Calculated properties

compound  space group  system  method  remark  result  lab value
RbHg4Bi3  P4/mmm  -  SevenNet-l3i5 (machine-learned potential)  -  enthalpy of formation -0.10 eV/atom  -
Ta2Hf3CrN6  C2/m, monoclinic  in the Ta2W3CrN6 lattice  DFT (r2SCAN)  -  average nearest-neighbor distance 2.122 Å; average Hf-site bond length (6 nearest neighbors) 2.241 Å  -
Sc8HfP6  R-3, rhombohedral  at p = 1.5 GPa  hybrid DFT (HSE06)  -  volume per atom 20.0 Å^3/atom  -
zinc metastannate (ZnSnO3)  I4/mcm, tetragonal  -  AM05  -  calculated direct gap E_g,dir 0.710 eV  ZnSnO3 (R-3): band gap = 3.7 eV (powder, optical absorption)
Ag2CdGeSe3Te  Cm  +1% uniaxial strain along [100]  HSE12s  -  calculated bandgap 0.79 eV  -
Ca2HfGeO6  I4/m, tetragonal  -  MACE-MPA-0 (machine-learned potential)  -  lowest q = 0 optical phonon frequency ν_opt (minus sign if imaginary) -135.9 cm⁻¹  -
PtAg3Cu4  Pmm2, orthorhombic  (100) in-plane biaxial strain of +1%  DFT (r2SCAN)  -  longest Pt–neighbour distance in the first coordination sphere 2.868 Å; strain perpendicular to the (100) plane -1.404 %  -
In3AlN2P2  Pmm2, orthorhombic  -  hybrid DFT (HSE06)  doubtful: it includes the strain energy of another functional's geometry  enthalpy of formation -0.16 eV/atom  -
YRu  Pm-3m, cubic  -1.5% [111] uniaxial strain  hybrid DFT (HSE06)  -  volume per atom 19.3 Å^3/atom  -
TiMoS3Se  R3m, rhombohedral  -  HSE06+D3(BJ)  -  volume per atom 17.7 Å^3/atom  -
Hf5Ga2C3  R-3m, rhombohedral  (10-10) in-plane biaxial strain of -0.8%  DFT (r2SCAN)  -  volume per atom 15.2 Å^3/atom  -
SbB3P3As  Cm, monoclinic  -  DFT (r2SCAN)  -  volume per atom 17.1 Å^3/atom  -